Computed values

r²SCAN+rVV10 gives Fe substituting for Cu (5-fold site) in alpha-Cu3V2O8 (P-1) (1 in 6) a calculated widest gap near the Fermi level of 0.461 eV and a calculated gap between filled and empty levels of 0.000 eV. Experimentally, undoped Cu3V2O8 (P-1) has a band gap of 2.18 eV (powder, diffuse reflectance). HISS gives Gd₄Ba₃O₉ (R3) a calculated widest gap near the Fermi level of 5.132 eV, a calculated gap between filled and empty levels of 5.132 eV and a largest spin moment on one atom of 6.915 μB. hybrid DFT (HSE06) predicts that a substitutional vanadium impurity at the Mo site in calcium molybdenum oxide (I4₁/amd) (1 of 6 replaced) has a calculated widest gap near the Fermi level of 3.871 eV, a calculated gap between filled and empty levels of 1.102 eV, a net spin moment of the cell of 1 μB and a largest spin moment on one atom of 0.272 μB. Experimentally, undoped CaMoO4 (I41/a) has a band gap of 3.87 eV (powder, optical band gap). hybrid DFT (HSE06) gives a substitutional Si impurity at the Ga site (SiGa) in BiGaPt₂Zr₂ (I-42d) (1 of 4 replaced) a calculated widest gap near the Fermi level of 1.192 eV and a calculated gap between filled and empty levels of 0.000 eV. HISS+SOC predicts that a neutral O monovacancy (VO) in cubic double perovskite strontium gallium tantalate (40-site supercell) has a calculated widest gap near the Fermi level of 3.900 eV and a calculated gap between filled and empty levels of 3.900 eV. DFT (r2SCAN) gives a substitutional Sb impurity at the Se site (SbSe) in ordered Mg₀.₂₅Cd₀.₇₅Se (P-43m) (1 of 16 replaced) a calculated widest gap near the Fermi level of 1.137 eV and a calculated gap between filled and empty levels of 0.000 eV. hybrid DFT (HSE06) gives Pb₂HgBr₄ (C2/m) a calculated widest gap near the Fermi level of 2.091 eV and a calculated gap between filled and empty levels of 2.091 eV. hybrid DFT (HSE06) gives a substitutional N impurity at the O site (N_{O}) (site 2 of 5) in VY₂O₅ (C2/c) (1 of 20 replaced) a calculated widest gap near the Fermi level of 2.762 eV, a calculated gap between filled and empty levels of 2.762 eV, a net spin moment of the cell of 3 μB and a largest spin moment on one atom of 0.772 μB. DFT-PBEsol gives GdBiO3 (Cm) a calculated widest gap near the Fermi level of 2.655 eV and a calculated gap between filled and empty levels of 2.655 eV. Experiment gives GdBiO3 (fluorite-type cubic, Fm-3m) a band gap of 2.25 eV (powder, UV-Vis diffuse reflectance). hybrid DFT (HSE06) predicts that neutral antisite Cd on the Ba sublattice (CdBa) in CdBa₂Sb₂ (Ibam) (30-site supercell) has a calculated widest gap near the Fermi level of 0.621 eV and a calculated gap between filled and empty levels of 0.621 eV. r²SCAN+D3(BJ)-ATM gives TiN₃Cl₃ (P-1) a calculated widest gap near the Fermi level of 2.588 eV and a calculated gap between filled and empty levels of 2.588 eV. hybrid DFT (HSE06) predicts that In substituting for Zn (site 1 of 2) in Ca2Zn2As3 (P-1) (1 in 8) has a calculated widest gap near the Fermi level of 0.376 eV and a calculated gap between filled and empty levels of 0.000 eV. DFT (r2SCAN) gives ordered Cd₀.₅Zn₀.₅Te (P1) a calculated widest gap near the Fermi level of 1.376 eV and a calculated gap between filled and empty levels of 1.376 eV. hybrid DFT (HSE06) predicts that a neutral O monovacancy (VO) (site 5 of 8) in Sc₂GeO₅ (C2/c) (48-site supercell) has a calculated widest gap near the Fermi level of 4.454 eV and a calculated gap between filled and empty levels of 4.454 eV. hybrid DFT (HSE06) predicts that a neutral Ge monovacancy (VGe) (site 2 of 5) in Ge₁₃Si (R3) (42-site supercell) has a calculated widest gap near the Fermi level of 0.244 eV and a calculated gap between filled and empty levels of 0.000 eV. RS-DDH gives a substitutional Zn impurity at the Li site (ZnLi) (next to 1 As, 3 Li and 2 Sb) in ordered CsLi₂As₀.₅Sb₀.₅ (Pmm2) (1 of 16 replaced) (remark: doubtful) a calculated widest gap near the Fermi level of 0.649 eV.